DFT results

Q: What does r²SCAN give for PtNi2In4 (space group R-3m, No. 166) (uniaxial strain ∥ [0001]: +3%)?
A: The average volume per atom is 19.3 Å³/atom.

Q: What does r²SCAN give for α-CsPbBr3?
A: The hole conductivity effective mass (directional harmonic mean) is 0.178 m₀.
When CsPbBr3 (Pnma) is measured, the hole mass is 0.24 m_e (single crystal, angle-resolved photoelectron spectroscopy).

Q: What does r²SCAN give for Ag3AuIn8 (space group P422, No. 89)?
A: The DOS within ~0.4 eV of E_F is 0.346 states/eV per atom.

Task: estimate the LAK result for ordered Ga0.5Al0.5P (space group Cm, No. 8).
Answer: hole conductivity effective mass (directional harmonic mean) 0.398 m₀

Q: What does PET-MAD-S 1.6+D3(BJ) (machine-learned potential) give for Zr2SnS6 (space group P-3m1, No. 164) (-3.6% isotropic strain within the (0001) plane)?
A: The strain-induced change in total energy is 30.85 meV atom⁻¹ and the mean biaxial stress (tension positive) is -6.256 GPa.

Q: What does PET-OMAD-S+D3(BJ) (machine-learned potential) give for CdHgZn4S6 (space group P3m1, No. 156)?
A: The K_0 is 73 GPa.

Task: estimate the GGA-PBEsol result for Cd5Zn2Se7 (space group R3m, No. 160) (+1.5% isotropic strain within the (0001) plane).
Answer: computed VBM–CBM gap 0.53 eV

Task: estimate the GGA-PBEsol result for Ir2SbAsS2 (space group P21, No. 4) (under +6.75% shear between [100] and [010]).
Answer: strain-induced change in total energy 21.15 meV atom⁻¹ and stress in shear 5.785 GPa